DFT-PBEsol run on Ti8Si5Ge3 (space group No. 10), +4.5% biaxial strain in the (001) plane finished: volume = 15 Å³ per atom
DFT (LDA) run on Nb3Co3Ge2Si (space group No. 189) (remark: doubtful) finished: largest spin moment on one atom = 0.002 μB
DFT-PBE run on SiGe (space group No. 12), -0.75% biaxial strain in the (100) plane finished: volume = 22 Å³ per atom
PBE+D3(BJ) run on hexagonal indium(III) nitride, +0.75% shear strain between [11-20] and [0001] (remark: without LO-TO splitting) finished: top optical phonon = 541 cm⁻¹ [expt.: InN (F-43m): highest zone-centre phonon = 457 cm⁻¹ (film, Raman scattering)]
PET-OMAD-S (machine-learned potential) run on wadsleyite (magnesium orthosilicate) (space group No. 74), +1% uniaxial strain along [001] finished: energy relative to the unstrained cell = 0.659 meV/atom, uniaxial stress, positive in tension = 2.123 GPa
optB88-vdW+U run on MgZnHf2O6 (space group No. 146) finished: mean electron mass = 0.44 electron masses
DFT-r2SCAN run on PbAl2ZrO6 (space group No. 123) finished: density = 7.319 g/cm³, mean distance to the nearest neighbour = 1.986 Å, lattice constant a = 3.694 Å, lattice constant c = 7.453 Å, mean distance from the Zr site to its 12 nearest neighbours = 2.501 Å
DFT-r2SCAN run on Hf3GeO8 (space group No. 47) (remark: doubtful: it includes the strain energy of another functional's geometry) finished: energy of formation = -3.1 eV per atom